First-principles data

At the r²SCAN level, LaAu$_{2}$Si$_{2}$ (#139) shows a cell volume per atom of 19.6 Å3/atom. When it is measured, the volume is 19.15 Å³/atom (diffraction). According to SG4, BeZnSn$_{2}$Sb$_{3}$P (#1) (remark: doubtful: it includes the strain energy of another functional's geometry) has an E$_{f}$ of 0.01 eV atom⁻¹. At the PBEsol level, ScIn2AuO6 (P-1) shows a wavenumber of the lowest-lying optical phonon at the Brillouin zone centre (negative if imaginary) of 101.2 cm^-1, a direction-averaged optical dielectric constant of 5.998 and a static refractive index n(0) averaged over directions of 2.449. According to MS1, IrPdNi₂Ge₂ (P4mm) has a calculated band gap E$_{g}$ of 0.00 eV.